Simulation summary

When Ni4Rh4Zn in I4/mmm, #139 is calculated with r2SCAN meta-GGA, the bulk resistivity times mean free path along the axis where the product is largest is 11.7 ×10⁻¹⁶ Ω m² and the spin polarization of the current is 61 %.
When Hf2Zr2N3 in C2/m is calculated with r2SCAN meta-GGA, the distance between the nearest hafnium and nitrogen atoms is 2.21 Å and the distance between the nearest zirconium and nitrogen atoms is 2.25 Å.
When Rh3PtBi4 in P2/m, #10 is calculated with r2SCAN meta-GGA, the g(EF) is 0.61 per eV per atom.
We ran r2SCAN meta-GGA on Zr2CuAl2 in C2/m and found that its n(Zr 4d) per atom summed over filled states is 3.1, its centroid of the occupied Zr 4d PDOS (EF = 0) is -1.50 eV, its n(Cu 3d) per atom summed over filled states is 9.7, its centroid of the occupied Cu 3d PDOS (EF = 0) is -3.51 eV, its n(Al 3p) per atom summed over filled states is 2.5 and its centroid of the occupied Al 3p PDOS (EF = 0) is -2.29 eV.
When CaMg2Cu in P4/nmm, #129 is calculated with r2SCAN meta-GGA, the real part of the relative permittivity at 633 nm is -18 and the Im(ε) at 633 nm is 9.9.
When Ba3In in P63/mmc, #194 is calculated with r2SCAN meta-GGA, the theoretical bandgap is 0.00 eV.
When Ti2NbN3 in Immm, #71 is calculated with r2SCAN meta-GGA, the ΔEf is -1.67 eV/atom.
When C10H8CaO11Zn in P2/c, #13 is calculated with r²SCAN + SOC, the valence-band spin splitting Δv is 0.00 meV, the linear-in-k valence-band spin-splitting parameter is 0.00 eV Å, the conduction-band spin splitting is 0.00 meV and the spin-splitting coefficient αCB is 0.00 eV Å.
We ran r2SCAN meta-GGA on AgGe2BO6 in C2/c, #15 and found that its K/G is 2.02, its P-wave velocity VP is 5.12 km/s, its transverse speed of sound is 2.80 km/s, its average acoustic velocity is 3.12 km/s, its TD is 399 K and its minimum lattice contribution to the thermal conductivity is 1.1 W/m-K.
When Zr2PtCu in P21/m, #11 is calculated with r2SCAN meta-GGA, the volume per atom is 18.4 Å3/atom.
We ran r2SCAN meta-GGA on SrCdGe in Pnma, #62 and found that its distance between the nearest cadmium and germanium atoms is 2.80 Å and its distance between the nearest strontium and germanium atoms is 3.27 Å.
Experiment gives MoP2O7 (Pa-3) a volume of 12.53 Å³/atom (diffraction). When MoP2O7 in C2/c, #15 is calculated with r²SCAN+U, the volume per atom is 12.6 Å3/atom.